First-principles data

| compound | space group | case | theory | remark | result | lab value |
|---|---|---|---|---|---|---|
| MoRu | P-6m2 | - | PET-OMat-S (machine-learned potential) | - | formation energy 0.07 eV per atom | - |
| Be3ZnO3Se | Pm | - | DFT-LDA | - | calculated gap between the highest occupied and lowest unoccupied levels 0.252 eV | - |
| In3GaTeSe3 | P3m1 | Br substituting for Se (site 3 of 3), 1 in 12 | DFT-LDA | doubtful: the moment doesn't fit the electron count, so bands are partly filled on this k-mesh | total spin magnetic moment of the cell 0.549 Bohr magnetons; maximum atom-resolved spin moment 0.077 Bohr magnetons | - |
| VTaC2 | R-3m | neutral vanadium vacancy (Vac(V)), relative to the pure elements, supercell of 28 atoms | r2SCAN meta-GGA | - | E_form 4.47 eV | - |
| ordered GeTe0.75S0.25 | - | free-standing 2D crystal | DFT (PBEsol) | - | valence band maximum below the vacuum level 4.43 eV | - |
| palladium sulfide | P4_2/mmc | - | DFT (PBEsol) | - | Voigt–Reuss–Hill shear modulus 20.14 GPa; Young's modulus (Voigt–Reuss–Hill average) 57.11 GPa; single-crystal elastic constant C11 156.4 GPa; single-crystal elastic constant C12 56.70 GPa; single-crystal elastic constant C13 113.7 GPa; single-crystal elastic constant C33 249.4 GPa | - |
| GeSi2N4 | Pm | neutral nitrogen vacancy (V(N)) (site 5 of 8), relative to the pure elements, supercell of 28 atoms | DFT-LDA | doubtful: it includes the strain energy of another functional's geometry | E_form 6.11 eV | - |
| rhodochrosite (MnCO3) | R-3c | neutral F interstitial, 40-atom cell | PBE+U | - | total spin magnetic moment of the cell 1 Bohr magnetons; maximum atom-resolved spin moment 4.706 Bohr magnetons | - |
| Pb6S5Se | P2/m | neutral selenium antisite on the sulfur site (Se(S)) (site 3 of 3), relative to the pure elements, supercell of 24 atoms | rSCAN | doubtful: it includes the strain energy of another functional's geometry | E_form 0.00 eV | - |
| (100)-oriented TiAl3-type NbGa3 surface | - | film 3.8 angstroms in thickness | DFT (PBE) | doubtful: it includes the strain energy of another functional's geometry | γ_surf 1.62 J/m2 | - |
| Li2ZnSnSe4 | I-4 | Cd substituting for Zn, 1 in 4 | DFT (PBE) | - | cell parameter a 5.999 Å; unit-cell parameter c 11.52 Å; mean dopant–neighbour distance over the 4 closest atoms 2.665 Å; relative change in volume per atom 1.580 % | - |
| iron tetraboride | - | thin film exposing the (010) face, approximately 8 Å thick, with P on the outermost B sites | DFT (PBE) | - | net spin moment 0.12 μB per atom | - |
| ScNbN2Br2 | - | carbon incorporated on the nitrogen sublattice (C(N)) (site 2 of 2) in a sheet, 25% C-doped | DFT (PBEsol) | - | geometric thickness (center to center of the outermost atoms) 5.775 Å; mean dopant–neighbour distance over the 4 closest atoms 2.160 Å; relative variation of the area per atom 0.938 % | - |
| WHfMo2Se8 | Pmm2 | - | PBE+D3(BJ) | - | formation energy -0.71 eV per atom | - |
| (100)-oriented Al2BP3 surface | I-4m2 | film 7.2 angstroms in thickness | PBE+D3 | - | valence band maximum below the vacuum level 5.28 eV | - |
| tetragonal hafnia | - | - | DFT (PBE) | - | cell volume per atom 11.2 A^3/atom | HfO2 (P21/c): volume = 11.53 Å³/atom (diffraction) |